First-principles data

Within r²SCAN+D3(BJ), CaBiBS₄ (#2) is found to have a calculated widest gap near the Fermi level of 2.092 eV and a calculated gap between filled and empty levels of 2.092 eV.
Mg₂Cd₂S₃Te (#160) was studied in DD-r²SCANH, where its calculated widest gap near the Fermi level equals 2.035 eV and its calculated gap between filled and empty levels equals 2.035 eV.
Vanadium at the Cu position in CuCNS (#186) (1-in-8 replacement) was studied in TASK, where its calculated widest gap near the Fermi level equals 1.098 eV and its calculated gap between filled and empty levels equals 0.000 eV. As measured, undoped CuCNS (P63mc) has a band gap of 3.6 eV.
CsRbK₂OI₂ (#107) was studied in GGA-PBEsol, where its calculated widest gap near the Fermi level equals 1.446 eV and its calculated gap between filled and empty levels equals 1.446 eV.
Within TASK, Ga8PAs7 (P2) is found to have a calculated widest gap near the Fermi level of 1.715 eV and a calculated gap between filled and empty levels of 1.715 eV.
Within HSE12, the V_{Te}[0] defect (site 1 of 3) in Cd₂SeTe (#6) (periodic cell with 24 atoms) is found to have a calculated widest gap near the Fermi level of 1.768 eV and a calculated gap between filled and empty levels of 1.768 eV.
The As_{O} defect (site 1 of 3) in NaH₃N₂C₂O₃ (#11) (1-in-12 replacement) was studied in r²SCAN+D4, where its calculated widest gap near the Fermi level equals 0.804 eV and its calculated gap between filled and empty levels equals 0.804 eV.
Within PBE0, a neutral Te vacancy in LaTeO4F (C2/m) (28-atom cell) is found to have a calculated widest gap near the Fermi level of 3.427 eV, a calculated gap between filled and empty levels of 3.427 eV, a net spin moment of the cell of 2 μB and a largest spin moment on one atom of 0.672 μB.
Within HSE, Ge₃Si₂ (#44) is found to have a calculated widest gap near the Fermi level of 0.906 eV and a calculated gap between filled and empty levels of 0.906 eV. Experimentally, Si0.4Ge0.6 (alloy, amorphous) has an optical gap of 1.41 eV (film, hydrogenated alloy).
Within HSE, KZnP (#194) is found to have a calculated widest gap near the Fermi level of 1.657 eV and a calculated gap between filled and empty levels of 1.657 eV.
A neutral Ar interstitial in NbSeO5 (P1) (28-atom cell) was studied in HSE, where its calculated widest gap near the Fermi level equals 3.899 eV and its calculated gap between filled and empty levels equals 3.899 eV.
The Y_{In} defect in hexagonal InGaO₃ (#194) (1-in-6 replacement) was studied in LDA, where its calculated widest gap near the Fermi level equals 1.736 eV and its calculated gap between filled and empty levels equals 1.736 eV. In the lab, undoped InGaO3 (β-Ga2O3 type, C2/m) shows a band gap of 3.3 eV (approximate).
Within ωB97X, NiAs-type MgTe is found to have a calculated widest gap near the Fermi level of 5.476 eV and a calculated gap between filled and empty levels of 5.476 eV. Experimentally, MgTe (phase not stated) has a band gap of 3.49 eV.
The In_{Al} defect (next to 3 As and 1 Sb) in Ga₂Al₃As₂Sb₃ (#160) (1-in-12 replacement) was studied in HSE, where its calculated widest gap near the Fermi level equals 0.445 eV and its calculated gap between filled and empty levels equals 0.445 eV.
ilmenite-type CaSnO₃ was studied in r²SCAN+rVV10, where its calculated widest gap near the Fermi level equals 3.664 eV and its calculated gap between filled and empty levels equals 3.664 eV. Measurements on it find a band gap of 4.4 eV (powder, optical absorption).
The Br_{Se} defect (site 4 of 4) in Zr₃S₂Se₄ (#156) (1-in-16 replacement) was studied in HSE06+D3(BJ), where its calculated widest gap near the Fermi level equals 0.711 eV and its calculated gap between filled and empty levels equals 0.000 eV.